Q: What does DFT-r2SCAN give for PrVO4 (space group I41/a)?
A: The crystal density is 5.39 g/cm^3 and the energy above the lowest-energy combination of other phases is 16 meV/atom.
When PrVO4 (I41/amd) is measured, the density is 4820 kg/m³, or 4.82 g/cm³.

Task: estimate the r2SCAN with independent particles and HSE06's gap, where absorption reaches 1 per μm result for MgHgSe2 (space group I-42d).
Answer: optical absorption edge taken at α = 1 μm⁻¹ 1.70 eV

Q: What does DFT-r2SCAN give for ScCu6Si2 (space group P4/mmm)?
A: The shear elastic modulus is 47 GPa and the Young modulus is 127 GPa.

Q: What does DFT-r2SCAN give for Ag4(SO4)Se (space group P213)?
A: The crystal density is 6.29 g/cm^3, the energy above the lowest-energy combination of other phases is -6 meV/atom and the atomization energy per atom is 3.58 eV/atom.

Q: What does Boltzmann equation in r2SCAN, with V's mass set to 157 give for Ca5VO6 (space group C2/m) (temperature: 300, mass of: V, mass: 157.0) (remark: without scattering by spins)?
A: The κl,b (300 K, BTE, r2SCAN, mass substitution on one element) is 10.86 W m-1 K-1 and the κL along c at 300 K (r2SCAN BTE, mass of one atomic species changed) is 10.61 W m-1 K-1.

Task: estimate the r2SCAN+rVV10 result for Rb2CuSb (space group Cmcm).
Answer: crystal density 4.20 g/cm^3, energy above the lowest-energy combination of other phases 37 meV/atom and atomization energy per atom 2.52 eV/atom

Q: What does a photodiode's simulation (drift-diffusion, with HSE06's gap and AMSET on r2SCAN's bands) give for MgZn4Te5 (space group P3m1)?
A: The photodetector bandwidth is 22.98 GHz, the bandwidth-efficiency product is 22.98 GHz, the photocurrent density at saturation is 1828.7 A/cm² and the photodiode quantum efficiency (QE) at 213 nm is 100 %.

Task: estimate the r2SCANh result for GaAl2N3 (space group Cm).
Answer: computed bandgap energy 4.69 eV
Measurements on GaAl2N3 (alloy, P63mc) find a band gap of 4.87 eV (film, optical transmittance and reflectance).

Q: What does r2SCAN+rVV10 give for Ba2Cd3Bi4 (space group Cmce)?
A: The spin polarization of the current (negative for minority spin) is 0.00 %, the square root of the Fermi-surface average of v_F² is 5.38 10⁵ m/s, the minimum directional plasma frequency is 1.30 eV, the product of bulk resistivity and electron mean free path is 39.5 10⁻¹⁶ Ω m², the resistivity–mean free path product along the most favorable axis is 19.3 10⁻¹⁶ Ω m² and the highest ρλ among the transport axes is 120.9 10⁻¹⁶ Ω m².

Task: estimate the DFT-r2SCAN result for Li3YIn4 (space group Fmm2).
Answer: crystal density 5.29 g/cm^3, energy above the lowest-energy combination of other phases 34 meV/atom, atomization energy per atom 2.73 eV/atom and density of states at the Fermi level 0.35 per eV per atom

Q: What does QSGW with the vertex give for RbIrS2 (space group R-3m)?
A: The bandgap Eg (QSGW + vertex) is 2.37 eV and the minimum vertical gap Eg,dir at the vertex-corrected QSGW level is 2.57 eV.

Task: estimate the PBEsol, with HSE06's band energies result for stibnite (antimony(III) sulfide).
Answer: relative contribution of acoustic modes to the resistivity of holes, to the nearest 5% 5 %, momentum relaxation time τm for holes 19 fs, hole mobility μh along the most favorable axis, calculated with full matrix elements 60 cm²/Vs, magnitude of the Seebeck coefficient at a hole concentration of 10¹⁸ cm⁻³ in that model 390 μV/K, valence-band DOS mass m*_DOS based on HSE06 band energies 0.65 mₑ and hole mobility weighted by the density-of-states effective mass to the power 3/2 24 cm²/Vs

Q: What does r2SCANh give for Ba(ClO3)2 (barium chlorate) (space group Fdd2)?
A: The computed bandgap energy is 6.91 eV.

Q: What does DFT-r2SCAN give for Ti3SiO (space group Cmcm)?
A: The λep⟨(ħω)²⟩ in r²SCAN, including any correction for spin–orbit coupling is 327 meV² and the electron-phonon-coupling-weighted log-average phonon energy is 29.6 meV.

Q: What does r2SCAN+rVV10 give for Mg2Ni3Sn2 (space group R3m)?
A: The bulk modulus K is 110 GPa.

Task: estimate the r2SCAN+DMFT at 600 K with a fixed double counting and no 4f levels on trivalent Ce result for Ce2Co15Ni2 (space group R-3m).
Answer: α(5000 nm) from DMFT 38.9 per μm, energy gap of the paramagnetic phase in the DMFT optical-response calculation 0.0 eV, conductivity spectral weight from 0 to 0.5 eV in DMFT, normalised to its band-theory value 84 %, DMFT reflectance at 5000 nm 89 % and solar absorptance αs of a planar surface (DMFT) 32.8 %

Task: estimate the DFT-r2SCAN result for the (100) surface of YFe5B2 (space group Immm).
Answer: γ_surf 2.34 J/m²

Task: estimate the DFT-r2SCAN result for Nb2Co (100) (space group I4/mcm) (NM calculation).
Answer: work function Φ 4.03 eV

Q: What does r2SCAN+rVV10 give for Sc4O (010) (space group Cmce)?
A: The work function Φ is 3.57 eV.

Task: estimate the DFT-r2SCAN result for Heusler YAg2In.
Answer: crystal density 8.30 g/cm^3, energy above the lowest-energy combination of other phases -24 meV/atom and density of states at the Fermi level 0.33 per eV per atom

Q: What does DFT-r2SCAN give for ZrFe3Si2 (space group C2/m)?
A: The bulk modulus K is 156 GPa.

Q: What does DFT-r2SCAN give for SiP2O7 (silicon diphosphate) (space group P63/m)?
A: The total magnetic moment per atom is 0.00 μB/atom.

Task: estimate the DFT-r2SCAN result for the (411) surface of Y2B4C (space group Pbam).
Answer: work function Φ 3.10 eV

Task: estimate the r2SCAN+rVV10 with independent particles and HSE06's gap, where absorption reaches 1 per μm result for orthorhombic distrontium silicide.
Answer: optical absorption edge taken at α = 1 μm⁻¹ 0.82 eV